Simulation summary

Calculations on KNaAl2Te4 (I422) with r2SCAN meta-GGA (remark: without LO-TO splitting) yield a highest zone-center phonon frequency of 343 cm⁻¹.
Experiment gives Ta2O5 (amorphous) at ambient pressure a static permittivity of 25. Calculations on Ta2O5 (tantalum pentoxide) (Cmmm) (P = 2.5 GPa) with GGA-PBEsol yield a static dielectric constant of 112.3.
Calculations on rutile-type zirconia (P42/mnm) (ε_biax = -0.5% in the (001) plane) with GGA-PBEsol yield a strain normal to the (001) plane of 0.334 %.
Calculations on Y2ScInN4 (Cm) (+1% biaxial strain in the (001) plane) with r2SCAN meta-GGA yield a static dielectric constant of 64.7.
With DFT-LDA, we obtain for LiScCo4Se8 (F-43m) a formation energy of -0.49 eV per atom.
With PBE+D3(BJ), we obtain for Al3InP4 (P-43m) (under uniaxial strain of -1% in the [001] direction) a computed band gap of 1.66 eV.
With GGA-PBEsol, we obtain for MnFeCo2 (P2/m) (+1.2% biaxial strain in the (010) plane) a longest distance from Fe to its first shell of neighbours of 2.460 Å and a strain normal to the (010) plane of -0.870 %.
Calculations on ZnMnSeS (P3m1) with GGA-PBE yield a lattice constant a of 4.010 Å, a lattice constant c of 26.36 Å, a density of 4.186 g/cm³, a mean distance to the nearest neighbour of 2.438 Å, a shortest distance from Zn to its first shell of neighbours of 2.363 Å and a longest distance from Zn to its first shell of neighbours of 2.480 Å.
Calculations on NiAgAl3 (P3m1) (ε_biax = +1.2% in the (0001) plane) with GGA-PBE yield a strain normal to the (0001) plane of -0.515 %.
Measurements on CaSnO3 (Pm-3m) at ambient pressure find a volume of 10.97 Å³/atom (diffraction). Calculations on cubic perovskite calcium stannate (P = 4 GPa) with r2SCAN meta-GGA yield a volume of 12.7 Å³ per atom.
With GGA-PBEsol, we obtain for LiF (lithium fluoride) (Fm-3m) (under uniaxial strain of +0.8% in the [001] direction) an energy relative to the unstrained cell of 0.132 meV/atom and a uniaxial stress, positive in tension of 0.783 GPa.
With GGA-PBEsol, we obtain for CsLuTi2O6 (Amm2) a computed smallest direct gap of 2.965 eV.
With HSE06@PBE, we obtain for a sheet of In4Se3S (remark: doubtful) an ionization potential of 6.42 eV.
Calculations on BaSr3F8 (R-3m) (+1% biaxial (0001) strain at constant perpendicular cell length) with GGA-PBEsol yield a mean electron effective mass of 0.50 electron masses.
With PET-OMat-S (machine-learned potential), we obtain for PtPd3Ni2Si3 (Amm2) (under uniaxial strain of +2% in the [100] direction) a volume of 13.5 Å³ per atom.
Measurements on unstrained InN (P63mc) find a band gap of 0.7 eV (300 K, direct). With HSEsol, we obtain for rock-salt InN (Fm-3m) (on the lattice of ScN) a computed smallest direct gap of 3.286 eV.